{"formula": "Pd2InSb", "sg": "P4/mmm", "case": "Al substituting for Sb, 12.5% Al", "xc": "DFT-PBEsol", "remark": "doubtful: differences from other cells or methods may come from unequal k-meshes, smearings or other settings", "DOS near E_F (about ±0.4 eV) [states/eV per atom]": 0.371}
{"formula": "face-centered cubic Co", "xc": "DFT-r2SCAN", "DOS near E_F (about ±0.4 eV) [states/eV per atom]": 0.732, "degree of spin polarisation around E_F [%]": -63.18, "max. atomic spin moment m_s [μ_B]": 1.898, "measured": "Co (cubic close-packed (fcc), nanocrystalline, Fm-3m): ordered moment = 1.8 μB (film, 21.6 nm, for Co, 300 K, SQUID magnetometry)"}
{"formula": "Th3Al2", "sg": "P4/mbm, tetragonal", "xc": "DFT-PBEsol", "DOS near E_F (about ±0.4 eV) [states/eV per atom]": 1.072}
{"formula": "TiB", "sg": "Pnma", "case": "Hf substituting for Ti, 6.25% Hf", "xc": "optB88-vdW", "DOS near E_F (about ±0.4 eV) [states/eV per atom]": 0.538}
{"formula": "ordered Ta0.4Nb0.6N", "sg": "P-6m2, hexagonal", "xc": "r2SCAN+D3(BJ)-ATM", "DOS near E_F (about ±0.4 eV) [states/eV per atom]": 0.074}
{"formula": "Li6CoCl8", "sg": "I4/mmm, tetragonal", "case": "Ni_Li, 1/12 substitution", "xc": "DFT-PBEsol", "remark": "doubtful", "DOS near E_F (about ±0.4 eV) [states/eV per atom]": 0.326, "degree of spin polarisation around E_F [%]": -99.17}
{"formula": "NbWMo2S8", "sg": "P3m1, trigonal", "case": "neutral V_S (site 6 of 8), simulation box of 36 atoms", "xc": "rev-vdW-DF2", "DOS near E_F (about ±0.4 eV) [states/eV per atom]": 0.252}
{"formula": "ordered HfSnSe1.5S0.5Te2", "case": "2D slab", "xc": "DFT-PBEsol", "DOS near E_F (about ±0.4 eV) [states/eV per atom]": 0.255, "mixing energy relative to isostructural HfSnSe2Te2 and HfSnS2Te2 sheets [meV/atom]": -1.435}
{"formula": "WTi3Si4", "sg": "Pmm2", "case": "under -0.5% of biaxial strain in the (001) plane ({10-10} on the underlying hexagonal axes)", "xc": "DFT-PBE", "DOS near E_F (about ±0.4 eV) [states/eV per atom]": 0.569}
{"formula": "Mo3Ni2", "sg": "C2/m, monoclinic", "xc": "DFT-PBE", "DOS near E_F (about ±0.4 eV) [states/eV per atom]": 0.660}
{"formula": "CoNiSi4", "sg": "R-3m, rhombohedral", "case": "Sn_Si (10-fold site), 25% Sn-doped", "xc": "DFT (LDA)", "DOS near E_F (about ±0.4 eV) [states/eV per atom]": 0.281}
{"formula": "TaMoCN", "sg": "P-6m2, hexagonal", "xc": "DFT-PBEsol", "DOS near E_F (about ±0.4 eV) [states/eV per atom]": 0.421}
{"formula": "HfPtSe3Te", "case": "P_Te (next to 1 Hf and 2 Pt) in a sheet, 25% P-doped", "xc": "PW91", "DOS near E_F (about ±0.4 eV) [states/eV per atom]": 0.176}
{"formula": "TiWRh2", "sg": "P4/mmm, tetragonal", "xc": "DFT-PBE", "DOS near E_F (about ±0.4 eV) [states/eV per atom]": 0.871}
{"formula": "Ge3C2", "sg": "Cm, monoclinic", "xc": "GFN1-xTB (tight binding)", "DOS near E_F (about ±0.4 eV) [states/eV per atom]": 0.043}
{"formula": "W2MoNbS8", "sg": "P-6m2, hexagonal", "case": "Fe_W, 1/6 substitution", "xc": "PBE+D3(BJ)", "DOS near E_F (about ±0.4 eV) [states/eV per atom]": 0.323, "degree of spin polarisation around E_F [%]": 25.17, "net spin magnetic moment per cell [μ_B]": 1.683, "max. atomic spin moment m_s [μ_B]": 1.220}
{"formula": "HfPtBi", "sg": "I4mm, tetragonal", "xc": "DFT-r2SCAN", "DOS near E_F (about ±0.4 eV) [states/eV per atom]": 0.445}
{"formula": "1T-TiS2", "xc": "PBE+D3(BJ)", "remark": "doubtful", "DOS near E_F (about ±0.4 eV) [states/eV per atom]": 0.215}
{"formula": "Hf3NbS8", "sg": "P2/m, monoclinic", "case": "neutral Nb_Hf (site 1 of 3), simulation box of 24 atoms", "xc": "PBE+D3(BJ)", "DOS near E_F (about ±0.4 eV) [states/eV per atom]": 0.356}
{"formula": "VTaC2", "sg": "R-3m, rhombohedral", "case": "W_V, 14.3% W-doped", "xc": "DFT (LDA)", "DOS near E_F (about ±0.4 eV) [states/eV per atom]": 0.405}
{"formula": "Si2CGe", "sg": "P63mc, hexagonal", "case": "Ga_Si (3-fold site), 25% Ga-doped", "xc": "RPBE", "DOS near E_F (about ±0.4 eV) [states/eV per atom]": 0.156}
{"formula": "SnSi2Ge3", "sg": "P3m1, trigonal", "case": "neutral Sn_Si (site 1 of 2), simulation box of 24 atoms", "xc": "DFT-r2SCAN", "DOS near E_F (about ±0.4 eV) [states/eV per atom]": 0.049}
{"formula": "Mo", "sg": "Im-3m, cubic", "xc": "RPBE", "DOS near E_F (about ±0.4 eV) [states/eV per atom]": 0.670}
{"formula": "MnP", "sg": "Pnma, orthorhombic", "xc": "DFT-PBEsol", "DOS near E_F (about ±0.4 eV) [states/eV per atom]": 0.718, "degree of spin polarisation around E_F [%]": -15.95, "max. atomic spin moment m_s [μ_B]": 1.244, "measured": "ordered moment = 1.3 μB (for Mn)"}